When ordered In0.6Al0.4As0.4P0.6 (Cm) is calculated with SevenNet-0 (machine-learned potential), the atomic volume is 25.0 Å3/atom.
When zirconium germanate (Cmmm) is calculated with r2SCAN, the atomic volume is 11.1 Å3/atom. Measurements on ZrGeO4 (I41/a) find a volume of 10.41 Å³/atom (diffraction).
When Ti2NbTaAl8 (Cm) is calculated with PET-OMAD-S (machine-learned potential), the atomic volume is 15.7 Å3/atom.
When Mg2SnS3 (P-3m1) is calculated with r2SCAN, the atomic volume is 20.0 Å3/atom.